First-principles data

According to a Pourbaix diagram (r2SCAN, with tabulated energies of ions and oxides), Eu5Nb4O16(AsO4) [I41/a] (pH: 7) has a driving force to decompose in water at pH 7 and 1.23 V of 0.00 eV per atom, a share of its atoms other than O and H that dissolve or leave as gas at pH 7 and 1.23 V of 0.0 % and a volume of the solids with oxygen that it turns into at pH 7 and 1.23 V, over its own of 0.0.

According to r2SCAN+rVV10, RuCs2Cl7 [Fm-3m] has a volume of 30.3 Å³/atom.

At the r2SCAN+rVV10 level, AuCd3CsTe4 [I-4m2] shows a density of 5.95 g/cm³ and a cohesive energy of 2.59 eV/atom.

At the GGA-PBE level, Eu3S2F4 [I4/mmm] shows a calculated band gap of 0.00 eV.

At the r²SCAN level, CdTeO4 [P2/c] shows a density of 6.59 g/cm³ and a cohesive energy of 3.63 eV/atom.

According to GGA-PBE, Ba3CrO5 [I4/mcm] has a density of 5.69 g/cm³, an energy above competing phases of 3 meV/atom and a cohesive energy of 5.34 eV/atom.

At the r²SCAN level, InCu2Gd2H2 [P4/mbm] shows a volume of 15.9 Å³/atom.

According to r²SCAN, Fe4GeN5 [I-4] has an energy of formation of -0.13 eV/atom.

According to r²SCAN, Sr4SiI3Br [C2/m] has an energy of formation of -1.56 eV/atom.

At the r²SCAN level, Eu4IrPt3 [Pmm2] shows a density of 12.03 g/cm³, an energy above competing phases of 78 meV/atom, a cohesive energy of 4.96 eV/atom and a states at Fermi level of 1.47 per eV per atom.

According to r2SCAN+U, Cr2PbO4 [Fd-3m] has a volume of 12.6 Å³/atom.

According to r²SCAN, CdAgKTe2 [I-4m2] has a density of 5.40 g/cm³, an energy above competing phases of 13 meV/atom and a cohesive energy of 2.54 eV/atom.